Computed values

1. Ta$_{4}$IrMg$_{3}$ (Pmmm): SevenNet-0 (machine-learned potential) VRH shear modulus G 28.35 GPa, Hill-averaged Young's modulus 79.40 GPa, Poisson's ratio from the Hill-averaged bulk and shear moduli 0.400, longitudinal sound speed in the polycrystalline material 3.856 km/s, transverse wave speed c$_{T}$ in a polycrystalline solid 1.572 km/s, Debye temperature derived from elastic moduli 202.6 K
2. Ir$_{3}$Pd$_{2}$ (I4/mmm): PET-OMat-S (machine-learned potential) VRH shear modulus G 123.7 GPa, Hill-averaged Young's modulus 319.7 GPa, c$_{11}$ 441.9 GPa, c$_{12}$ 149.4 GPa, c$_{13}$ 194.2 GPa, c$_{33}$ 350.5 GPa
3. TiNbCo$_{4}$Ag$_{2}$ (P$\bar{4}$m2): MACE-MPA-0 (machine-learned potential) VRH shear modulus G 46.86 GPa, Hill-averaged Young's modulus 128.4 GPa, c$_{11}$ 198.4 GPa, c$_{12}$ 180.4 GPa, c$_{13}$ 125.3 GPa, c$_{33}$ 222.0 GPa
4. Y$_{2}$TiCoSi$_{2}$ (P$\bar{4}$m2): PET-OMat-S (machine-learned potential) VRH shear modulus G 43.30 GPa, Hill-averaged Young's modulus 113.2 GPa, c$_{11}$ 141.9 GPa, c$_{12}$ 78.82 GPa, c$_{13}$ 73.89 GPa, c$_{33}$ 144.6 GPa
5. Ba2HfSe4 (I4/mmm): MACE-MPA-0 (machine-learned potential) VRH shear modulus G 23.82 GPa, Hill-averaged Young's modulus 61.45 GPa, c$_{11}$ 93.12 GPa, c$_{12}$ 19.67 GPa, c$_{13}$ 30.54 GPa, c$_{33}$ 91.97 GPa
6. lanthanum(III) phosphate (I4$_{1}$/a): MACE-MPA-0 (machine-learned potential) VRH shear modulus G 41.09 GPa, Hill-averaged Young's modulus 112.3 GPa, c$_{11}$ 216.6 GPa, c$_{12}$ 110.0 GPa, c$_{13}$ 107.8 GPa, c$_{33}$ 188.9 GPa [lab value: LaPO4 (P21/c): shear modulus 51 GPa (polycrystal), Young's modulus 133 GPa (polycrystal)]
7. MnLi$_{2}$SiTe$_{4}$ (I$\bar{4}$2m): PET-OMat-S (machine-learned potential) VRH shear modulus G 12.36 GPa, Hill-averaged Young's modulus 32.36 GPa, c$_{11}$ 42.45 GPa, c$_{12}$ 26.62 GPa, c$_{13}$ 20.70 GPa, c$_{33}$ 35.62 GPa
8. CuAgAl$_{2}$S$_{3}$Te (Cm): MACE-MPA-0+D3(BJ) (machine-learned potential) VRH shear modulus G 20.48 GPa, Hill-averaged Young's modulus 55.92 GPa, Poisson's ratio from the Hill-averaged bulk and shear moduli 0.365, longitudinal sound speed in the polycrystalline material 4.692 km/s, transverse wave speed c$_{T}$ in a polycrystalline solid 2.163 km/s, Debye temperature derived from elastic moduli 261.8 K
9. tristrontium diarsenide (P$\bar{3}$m1): PET-OMat-S (machine-learned potential) (remark: doubtful: it relaxed to a cell whose proportions differ from the given one's by over 8%) VRH shear modulus G 12.99 GPa, Hill-averaged Young's modulus 33.64 GPa, c$_{11}$ 59.13 GPa, c$_{12}$ 26.81 GPa, c$_{13}$ 26.32 GPa, c$_{33}$ 22.46 GPa
10. RhAg$_{3}$Pd$_{2}$ (P4/mmm): MACE-MPA-0 (machine-learned potential) VRH shear modulus G 39.71 GPa, Hill-averaged Young's modulus 106.7 GPa, c$_{11}$ 182.5 GPa, c$_{12}$ 55.32 GPa, c$_{13}$ 98.62 GPa, c$_{33}$ 148.5 GPa
11. AgCuHgSnSe4 (Aem2): SevenNet-0 (machine-learned potential) VRH shear modulus G 7.90 GPa, Hill-averaged Young's modulus 22.37 GPa, highest zone-center phonon frequency of the computed cell 216.9 1/cm, ΔE vs. I$\bar{4}$ order 37.14 meV per atom, Poisson's ratio from the Hill-averaged bulk and shear moduli 0.415, longitudinal sound speed in the polycrystalline material 2.994 km/s
12. Nb$_{7}$Cr (I4/mmm): GFN1-xTB (tight binding) VRH shear modulus G 41.08 GPa, Hill-averaged Young's modulus 110.8 GPa, c$_{11}$ 181.8 GPa, c$_{12}$ 81.87 GPa, c$_{13}$ 100.9 GPa, c$_{33}$ 166.8 GPa